First-principles data

PBEsol predicts that neutral V<sub>N</sub> in GaN (gallium(III) nitride) (36 atoms/cell) has an average outward movement of the atoms coordinating the defect site of -0.059 angstrom and a maximum host-atom displacement of 0.060 angstrom.
PBE+D3 gives neutral Cu<sub>i</sub> in sinoite (disilicon dinitride oxide) (30 atoms/cell) a net magnetic moment of the simulation cell (spin only) of 1 μB and a maximum local spin moment of 0.191 μB.
Experimentally, RuO2 (P42/mnm) has a formation enthalpy of -305.1 kJ/mol (298 K, Kubaschewski thermochemical tables). MACE-MPA-0 (machine-learned potential) predicts that RuO<sub>2</sub> (ruthenium oxide) (space group I4<sub>1</sub>/amd, No. 141) has a formation energy from the elements of -0.99 eV per atom.
PBEsol gives NiPtCo(010) surface (space group Imm2, No. 44) (8.9 Å thick film) a work function of 5.04 eV.